First-principles data

Compound  Symmetry  Case  Method  Remark  Result  experiment
Pb6Sn2Te3S5  Cm  -  r2SCAN  -  mean nearest-neighbour (NN) distance of sulfur for a coordination number of 6 3.069 angstrom; mean nearest-neighbour (NN) distance of tellurium for a coordination number of 6 3.250 angstrom  -
MoNi9Ga2  #123  -  r²SCAN+rVV10  -  density of states N(E) averaged over approximately E_F ± 0.4 eV 0.675 states/eV per atom  -
Gd3AlO6  #36  neutral aluminum monovacancy, 40-site supercell  PBEsol  doubtful  mean outward NN displacement Δr around the defect 0.345 angstrom; maximum displacement of a host atom from its unrelaxed position 0.412 angstrom  -
FePtNi5  R3m  -  PBEsol  -  formation energy per atom 0.04 eV per atom  -
Ti5Cu2Ni  #139  -  MACE-MPA-0 (machine-learned potential)  -  atomic volume 14.6 A^3/atom  -
Co2Ni7  -  film, in (11-20) orientation,, approximately 8 Å thick, {211} in cubic notation, with iron replacing the outermost nickel  r2SCAN  -  work function Φ 4.22 eV  -
V2WMoS8  #187  -  HSE03  -  maximum site-projected spin moment 1.081 Bohr magnetons  -
IrAg2Zn5  #12  neutral iridium monovacancy, 32-site supercell  HSE06  -  density of states N(E) averaged over approximately E_F ± 0.4 eV 0.245 states/eV per atom  -
HfGe2SiO8  #6  -  DD-r²SCANH  -  calculated largest energy gap near the Fermi level 4.780 eV; calculated ε(lowest unoccupied) − ε(highest occupied) 4.780 eV  -
AlSnS2  #166  (11-20)-oriented surface, 6.9 Å thick  HISS  -  calculated band gap 0.00 eV  -
Ca2Zn3Ga4Al  P-4m2  neutral Ca vacancy, 40-atom cell, from the pure elements  PBEsol  doubtful  formation energy 2.91 eV  -
chalcopyrite CdSnP2  -  tungsten on the tin site, 1 of 8 replaced  r2SCAN  -  total magnetic moment per cell 2 Bohr magnetons; maximum site-projected spin moment 0.989 Bohr magnetons  -
Sc3RhAl3Si2  P-62m  (10-10) surface, 22.8 Å film  r²SCAN+rVV10  -  surface energy 1.73 J m⁻²  -
La3P2  R-3m  (11-20) surface, 8.3 Å film  PET-OMAD-S (machine-learned potential)  -  surface energy 0.79 J m⁻²  -
NbPd14Al  #123  neutral niobium on the palladium site (site 1 of 5), 32-atom host supercell, chemical potentials taken from the elemental phases  r²SCAN+SOC  doubtful: it includes the strain energy of another functional's geometry  formation energy -2.17 eV  -
SrUSe2O8  #2  neutral oxygen monovacancy (site 8 of 8), 24-atom host supercell, chemical potentials taken from the elemental phases  SevenNet-0 (machine-learned potential)  -  formation energy 2.30 eV  -
V11Mo  #71  neutral vanadium monovacancy (site 1 of 5), 24-atom simulation cell, Mo-rich chemical potentials  LDA  doubtful: it includes the strain energy of another functional's geometry  formation energy 3.29 eV  -
Hf2ZrNbS8  #156  arsenic on the sulfur site (site 1 of 8), 1 of 24 replaced  vdW-DF2  -  density of states N(E) averaged over approximately E_F ± 0.4 eV 0.309 states/eV per atom  -
CrPd4  #87  (001)-oriented surface, 3.9 Å thick  r2SCAN  not the ground state  mean nearest-neighbor separation 2.621 angstrom; slab thickness between the outermost nuclei 1.932 angstrom; minimum interatomic distance 2.621 angstrom  -
Ga2AlB2P5  #8  (010)-oriented surface, 3.5 Å thick  HISS  -  calculated minimum direct band gap 2.790 eV  -
AgIn2Te3I  #8  (010)-oriented surface, 6.7 Å thick  HSE06  -  calculated minimum direct band gap 1.243 eV  -
Nb6AgHg3  #38  -  r2SCAN  -  atomic volume 18.8 A^3/atom  -
In8P5Sb3  #8  -  HSE06  -  calculated ε(lowest unoccupied) − ε(highest occupied) 0.030 eV  -
NiWO4  #12  -  CAM-B3LYP  -  calculated largest energy gap near the Fermi level 7.715 eV; calculated ε(lowest unoccupied) − ε(highest occupied) 7.715 eV; maximum site-projected spin moment 1.732 Bohr magnetons  NiWO4 (P2/c): optical gap = 3.0 eV (from a Tauc plot that assumes an indirect gap, at room temperature, by optical absorption, on a platelet of compacted powder), ordered moment = 2.25 μB (for Ni, by neutron diffraction, on a single crystal)